## ordered InSe0.25S0.75 in #164, under biaxial strain of -1% in the (0001) plane
r2SCAN+D3(BJ) results
volume per atom: 26.9 Å3/atom

## Sn2K2Se5 in #15, at p = 3 GPa
PET-MAD-S 1.6 (machine-learned potential) results
volume per atom: 27.4 Å3/atom

## Ni3Pt5 in #35, under biaxial strain of -1% in the (100) plane
MACE-MPA-0 (machine-learned potential) results
volume per atom: 14.0 Å3/atom

## Pb7S4Se3 in #166, ordered, space group R-3m, 14% unlike pairs
AM05 results
energy measured from that of the R-3m ordering with an unlike-pair fraction of 29%: -0.024 meV/atom

## hcp Ir in P63/mmc
PBE results
D(E) averaged from about 0.2 eV below to about 0.2 eV above E_F: 1.213 states/eV per atom
Fermi-surface average of v_F: 5.457 10⁵ m/s
Hill shear modulus: 145.2 GPa
Hill-averaged Young's modulus: 382.3 GPa
second-order elastic constant C11: 598.0 GPa
second-order elastic constant C12: 201.4 GPa
measured: Ir (Fm-3m): shear modulus = 214 GPa, Young's modulus = 524 GPa (annealed)

## LaH3 in Fm-3m
PBE results
volume per atom: 10.8 Å3/atom

## ordered W0.5Mo0.5S0.75Se1.25 in #156, under biaxial strain of -0.75% in the (0001) plane
GFN1-xTB (tight binding) results
remark: doubtful
harmonic average of the effective mass of holes over crystal directions: 0.872 m₀

## Co2VTi in #25, under biaxial strain of +1.2% in the (001) plane
PBE results
D(E) averaged from about 0.2 eV below to about 0.2 eV above E_F: 1.357 states/eV per atom
Fermi-surface average of v_F: 2.283 10⁵ m/s
strain energy per atom: 3.224 meV/atom
⟨σ_∥⟩ (tension positive): 3.074 GPa

## ordered Ga0.5Al0.5BN2 in #8, under biaxial strain of -3% in the (100) plane
r²SCAN results
harmonic average of the effective mass of holes over crystal directions: 0.736 m₀
strain energy per atom: 30.79 meV/atom
⟨σ_∥⟩ (tension positive): -20.30 GPa

## Ni2Fe in #139, (001) plane strained biaxially by +2.4%, remaining dimensions unchanged
PBEsol results
average nearest-neighbor distance: 2.492 Å
shortest center-to-vertex distance in the Fe coordination polyhedron: 2.492 Å
maximum first-shell bond length around iron: 2.531 Å

## AlScO3 in #140, at p = 8 GPa
WC results
remark: doubtful
harmonic average of the effective mass of holes over crystal directions: 1.092 m₀

## Ga4P2AsSb in Amm2
PBE results
ΔE_f: -0.29 eV/atom

## CaNiSi2O6 in C2/c
HSE06 results
net magnetic moment μ: 0.20 μ_B/atom

## NbTe2, 2D form
LDA results
D(E) averaged from about 0.2 eV below to about 0.2 eV above E_F: 1.115 states/eV per atom
in-plane ⟨Y_2D⟩: 50.15 N/m

## NaMoCs2F6 in #225, under biaxial strain of -2.4% in the (111) plane
PBE results
lattice parameter a: 8.911 Å
D_calc: 4.687 g/cm^3
average nearest-neighbor distance: 2.314 Å
shortest center-to-vertex distance in the Mo coordination polyhedron: 2.078 Å
maximum first-shell bond length around molybdenum: 2.078 Å
ε_zz (z normal to the (111) plane): 1.808 %

## FeAsCl in #31, at p = 2.5 GPa
PBEsol results
maximum first-shell bond length around chlorine: 2.380 Å
ΔV/V: -2.456 %

## B4 ZnO
SevenNet-l3i5+D3(BJ) (machine-learned potential) results
wavenumber of the lowest-lying optical phonon at the Brillouin zone centre (negative if imaginary): 88.26 cm-1

## zinc-blende CdSe
r2SCAN+D4 results
incompressibility: 54 GPa
measured: CdSe (P63mc): bulk modulus = 53 GPa

## cubic perovskite TiBaO3, Pmmm initial structure
r2SCAN+rVV10 results
volume per atom: 12.7 Å3/atom
measured: volume = 12.86 Å³/atom (diffraction)

## TaScN2F2 in #115
SevenNet-0 (machine-learned potential) results
wavenumber of the lowest-lying optical phonon at the Brillouin zone centre (negative if imaginary): -65.46 cm-1

## AlInO3 in #161, uniaxial ε_[1-100] = +1.5%, ε_⊥ = 0
PBEsol results
electron effective mass: 0.28 m₀

## ordered CoPtSi0.5Ge0.5 in #187
PBEsol results
D(E) averaged from about 0.2 eV below to about 0.2 eV above E_F: 0.705 states/eV per atom
spin polarisation in the vicinity of the Fermi level: -15.00 %
highest spin magnetic moment among all atomic sites: 0.774 μB

## InGa5N6 in #10, lattice fixed to that of Sc5InN6
HSE06 results
calculated band gap: 1.19 eV

## β-Mn2V2O7 in C2/m, -2.4% uniaxial strain along [010]
vdW-DF results
volume per atom: 13.1 Å3/atom
measured: unstrained Mn2V2O7 (C2/m): volume = 12.85 Å³/atom (diffraction)

## face-centered cubic Pd
PBEsol results
incompressibility: 206 GPa
measured: bulk modulus = 180.8 GPa (298 K, isothermal)

## ordered W0.8Mo0.2 in #166
PBE results
D(E) averaged from about 0.2 eV below to about 0.2 eV above E_F: 0.456 states/eV per atom

## ordered Ta0.2Nb0.8C in #187
PET-OMat-S (machine-learned potential) results
second-order elastic constant C44: 42.22 GPa
Poisson's ratio (Hill): 0.356
polycrystalline longitudinal sound velocity: 6.650 km/s
polycrystalline shear wave velocity: 3.146 km/s
Debye characteristic temperature from elastic data: 463.9 K

## antiperovskite Ca3SnO in Pm-3m, +6.75% shear strain between [001] and [110]
SevenNet-l3i5 (machine-learned potential) results
strain energy per atom: 11.64 meV/atom
shearing stress: 2.439 GPa

## TiCaBaO4 in #107, under biaxial strain of +0.8% in the (100) plane
rigid-ion Morse (force field) results
strain energy per atom: 0.969 meV/atom
⟨σ_∥⟩ (tension positive): 1.369 GPa

## ordered In0.25Sc0.5Al0.25N in #115
r²SCAN results
D_calc: 4.367 g/cm^3
average nearest-neighbor distance: 2.046 Å
lattice parameter a: 3.403 Å
cell parameter along the c axis: 9.446 Å
mean Sc-site bond distance (CN = 4): 2.094 Å

## Cu2ZnSnSe4 in I-42m, +0.8% biaxial strain in the (001) plane
PBEsol results
lattice parameter a: 5.710 Å
cell parameter along the c axis: 11.21 Å
D_calc: 5.696 g/cm^3
average nearest-neighbor distance: 2.426 Å
shortest center-to-vertex distance in the Zn coordination polyhedron: 2.465 Å
maximum first-shell bond length around zinc: 2.465 Å
measured: unstrained Cu2ZnSnSe4 (stannite, I-42m): a = 5.684, c = 11.353 Å (XRD), density = 5.67 g/cm³ (298 K)

## Na3LiFe4O8 in P1
HSE06 results
calculated E_g^dir: 4.592 eV
highest spin magnetic moment among all atomic sites: 3.737 μB